{"compound": "Sr2ZrHfO6", "space_group": "P4/mmm", "system": "at 16 GPa", "method": "DFT (r2SCAN)", "electron effective mass m* [mₑ]": 0.47}
{"compound": "orthorhombic MgSiN2", "system": "+0.8% biaxial strain in the (001) plane", "method": "mBJ", "electron effective mass m* [mₑ]": 0.38}
{"compound": "HfSiO4", "space_group": "F-43m", "system": "on the lattice of GeSiO4", "method": "DFT (PBE)", "electron effective mass m* [mₑ]": 0.65}
{"compound": "CaCdZn4O6", "space_group": "Cm", "method": "DFT (PBE)", "electron effective mass m* [mₑ]": 0.18}
{"compound": "Mo2SeS3", "system": "sheet, -0.8% biaxial strain in its plane", "method": "DFT (PBE)", "electron effective mass m* [mₑ]": 0.53}
{"compound": "Na2O", "space_group": "Pn-3m", "system": "at 2 GPa", "method": "DFT (LDA)", "electron effective mass m* [mₑ]": 0.23}
{"compound": "CdGa2S4", "space_group": "Fd-3m", "system": "-2.4% uniaxial strain along [001]", "method": "DFT (r2SCAN)", "electron effective mass m* [mₑ]": 0.46, "measured": "unstrained CdGa2S4 (I-4): electron mass = 0.21 m_e (single crystal, along c, 10 K, analysis of measured exciton spectra)"}
{"compound": "In3AlN4", "space_group": "Pm", "system": "-1.5% biaxial strain in the (001) plane", "method": "LAK", "electron effective mass m* [mₑ]": 0.14}